First-principles data

Task: estimate the LDA result for 21R-silicon carbide (R3m, no. 160).
Answer: energy of formation 0.45 eV per atom
When SiC (phase not stated) is measured, the formation enthalpy is -15 kcal/mol (298 K).

Task: estimate the optB86b-vdW result for a sheet of HfZrS2Se2 (+1% biaxial strain in its plane).
Answer: energy relative to the unstrained cell 2.011 meV/atom and mean in-plane stress, positive in tension 0.858 N/m

Q: What does MACE-MPA-0 (machine-learned potential) give for NiRhRu2 (P2/m, no. 10) (P = 5 GPa)?
A: The volume is 13.2 Å³ per atom.

Q: What does PBEsol+D3 give for AlInNSb (P3m1, no. 156) (shear strain of +4.5% between the [11-20] and [1-100] directions) (remark: doubtful)?
A: The mean Fermi velocity is 4.395 10⁵ m/s.

Q: What does MACE-MPA-0 (machine-learned potential) give for CoNi2Al2 (Imm2)?
A: The energy of formation is -0.28 eV per atom.

Q: What does PBEsol give for AlYS3 (Pm-3m, no. 221) (P = 2.5 GPa)?
A: The volume is 18.7 Å³ per atom.

Q: What does PBE+D3 give for HgAgAsS3 (Cc, no. 9) (biaxially strained by +1% in the (001) plane)?
A: The calculated smallest direct gap is 1.261 eV.
As measured, unstrained HgAgAsS3 (Cc) has an optical gap of 1.9 eV (at an unstated temperature).

Task: estimate the r2SCAN+D3(BJ) result for ordered Ta0.25Nb0.75S2 (P-6m2, no. 187).
Answer: density 5.076 g/cm³, mean distance to the nearest neighbour 2.469 Å, lattice constant a 3.328 Å, lattice constant c 24.42 Å and mean distance from the Nb site to its 6 nearest neighbours 2.470 Å

Task: estimate the PBE result for TiWO5 (Pmn21) (+2.4% biaxial strain in the (001) plane, other dimensions held).
Answer: energy relative to the unstrained cell 12.67 meV/atom and mean in-plane stress, positive in tension 6.099 GPa

Task: estimate the rev-vdW-DF2 result for BP (boron phosphide) (P63/mmc, no. 194) (P = 3 GPa).
Answer: elastic constant C44 12.08 GPa and Poisson's ratio (Hill average) 0.247
Experimentally, BP (F-43m) at ambient pressure has a Poisson's ratio of 0.19.

Task: estimate the revTPSS result for Nb6WC2N5 (P3m1).
Answer: density of states within about 0.4 eV of the Fermi level 0.287 states/eV per atom

Task: estimate the revPBE result for Nb3Mo3Al2 (R32) (-2% biaxial strain in the (0001) plane).
Answer: density of states within about 0.2 eV of the Fermi level 1.013 states/eV per atom, energy relative to the unstrained cell 12.72 meV/atom and mean in-plane stress, positive in tension -6.205 GPa

Task: estimate the PBE result for antiperovskite Ca3NBi (remark: doubtful: the gap is so narrow that the bands may be inverted).
Answer: mean electron mass 0.11 electron masses

Q: What does PET-OMat-S (machine-learned potential) give for TiN (titanium nitride) ((001) in-plane biaxial strain of +1.5%, no out-of-plane cell relaxation)?
A: The lowest optical phonon at the zone centre (negative if imaginary) is 445.7 cm⁻¹.

Task: estimate the PBE result for W2Hf2C3 (R-3m, no. 166) (+1.5% uniaxial deformation along [0001]).
Answer: volume 12.9 Å³ per atom

Q: What does r2SCAN give for MgB2H8 (P42nm, no. 102)?
A: The lattice constant a is 5.770 Å, the lattice constant c is 5.586 Å, the density is 0.964 g/cm³, the mean distance to the nearest neighbour is 1.288 Å, the shortest distance from B to its first shell of neighbours is 1.205 Å and the longest distance from B to its first shell of neighbours is 1.220 Å.
In experiments on it, a = 5.44, c = 6.15 Å (synchrotron powder X-ray diffraction) and the density is 0.987 g/cm³ (δ).

Task: estimate the PBEsol result for LuTaO4 (lutetium tantalate) (Pnc2, no. 30) (remark: doubtful).
Answer: hole mass (harmonic mean over directions) 2.272 m_e

Task: estimate the PBEsol result for GaAl3As4 (Amm2) (-3% uniaxial strain along [100]).
Answer: calculated smallest direct gap 0.949 eV
In the lab, unstrained Ga0.25Al0.75As (alloy, F-43m) shows a smallest direct gap of 2.42 eV (300 K, Schottky barrier photoresponse).

Task: estimate the PBE result for Al2CuNi (P4/mmm, no. 123).
Answer: density of states within about 0.2 eV of the Fermi level 0.226 states/eV per atom and mean Fermi velocity 9.254 10⁵ m/s

Q: What does rSCAN give for a two-dimensional structure of ordered MoS0.5Se1.5?
A: The hole mass (harmonic mean over directions) is 0.601 m_e.

Q: What does PBEsol give for AlTaO4 (aluminum tantalate) (C2/m, no. 12) (biaxially strained by -2.4% in the (001) plane)?
A: The volume is 11.4 Å³ per atom.
Experiment gives unstrained AlTaO4 (C2/m) a volume of 11.73 Å³/atom (diffraction).

Q: What does MACE-MPA-0 (machine-learned potential) give for NaHSeO4 (sodium hydrogen selenate) (P21/c, no. 14)?
A: The energy of formation is -1.23 eV per atom.
When NaHSeO4 (phase not stated) is measured, the formation enthalpy is -821.4 kJ/mol (298 K).

Q: What does r2SCAN give for Ti5CN4 (I4/m, no. 87) (biaxially strained by +1.6% in the (001) plane)?
A: The strain normal to the (001) plane is -0.787 %.

Task: estimate the HSE06@PBE result for Ga5AlAs6 (Cm).
Answer: calculated smallest direct gap 1.328 eV